rev-vdW-DF2 run on Zr₅Te₂ (zirconium telluride) (I4/mmm) finished: cell volume per atom = 24.3 Å3/atom
HSE06+D3 run on Rb2Te (Pnma) finished: cell volume per atom = 42.0 Å3/atom
r2SCAN+rVV10 run on KSrPS4 (Pnma) finished: cell volume per atom = 25.8 Å3/atom [experiment: volume = 26.11 Å³/atom (220 K, diffraction)]
DFT-r2SCAN run on CaHg5Zn2 (Immm) finished: cell volume per atom = 22.6 Å3/atom
DFT-r2SCAN run on SrSn₂ intermetallic (Imma) finished: cell volume per atom = 31.4 Å3/atom
DFT-r2SCAN run on Na2Cr2O7 (C2/m) finished: cell volume per atom = 14.6 Å3/atom [experiment: Na2Cr2O7 (P-1): volume = 14.51 Å³/atom (diffraction)]
DFT-r2SCAN run on Lu5Si3 (P63/mcm) finished: cell volume per atom = 22.2 Å3/atom [experiment: volume = 22.35 Å³/atom (diffraction)]
HSE06+D3 run on Pb₃Sb₂Se₅Br₂ (P3̄m1) finished: cell volume per atom = 28.3 Å3/atom